First-principles data

an estimate of Ce³⁺'s light (PBEsol ΔSCF and a learned potential's force constants) run on LaBO3 (C2/c, #15) finished: estimated Stokes shift of Ce³⁺ = 0.13 eV, estimated width of each of Ce³⁺'s two emission bands at 300 K = 154 meV
r2SCAN run on ZrPd6Zn (P4/mmm), (201) surface finished: work function = 4.55 eV
r2SCAN run on Al3MgC2N (P63/mmc, #194) finished: electronic permittivity by r2SCAN = 6.43
DD-r2SCANH with spin-orbit coupling run on NbCrInO7 (P3, #143) finished: calculated band gap = 3.65 eV
r2SCAN run on Al2CdCsP3 (Ama2, #40), neutral cadmium vacancy finished: change of the net moment by a vacancy = 0.00 μB
RPBE run on IrRh5As3 (I-4m2, #119), (103) facet (remark: on the Rh2Ir side of (103), next to Ir) finished: energy of H2's fragments side by side in RPBE = -0.51 eV
HSE06 run on AlNdCaO4 (P4/nmm, #129) (remark: 4f levels left out) finished: calculated least direct gap = 4.87 eV, calculated band gap with spin-orbit coupling = 4.46 eV
r2SCAN run on Ir2BaSi2 (I4/mmm, #139) finished: calculated band gap = 0.00 eV
r2SCAN run on Al9Co2La (P6/mmm, #191), (20-21) facet, ISPIN = 1 finished: work function = 4.29 eV
r2SCAN run on Ag2CeO3 (C2/m, #12), (100) facet finished: surface energy = 0.47 J/m²
r2SCAN run on Yb2ScTaO6 (R3) finished: volume = 13.0 Å³ per atom
r2SCAN run on BeSiB2P4 (I-4, #82), (114) facet (remark: may be polar) finished: surface energy = 1.68 J/m²
r2SCAN run on VCu2AgTe4 (P-42m, #111), (100) facet finished: surface energy = 0.39 J/m²
HSE06 with spin-orbit coupling run on chalcopyrite CuGaTe2 (I-42d) finished: excess of the least direct gap over the band gap by HSE06 with spin-orbit coupling = 0.00 eV, narrowing of HSE06's band gap by spin-orbit coupling = 0.25 eV
r2SCAN run on NaLa2Lu3 (P-3m1) finished: bulk modulus = 26 GPa
the RPA on parting layers (on PBEsol's orbitals, with r2SCAN+D4's spacing and relaxation) run on HAsO3 (C2/c, #15) finished: exfoliation energy by the RPA = 42.2 meV/Å²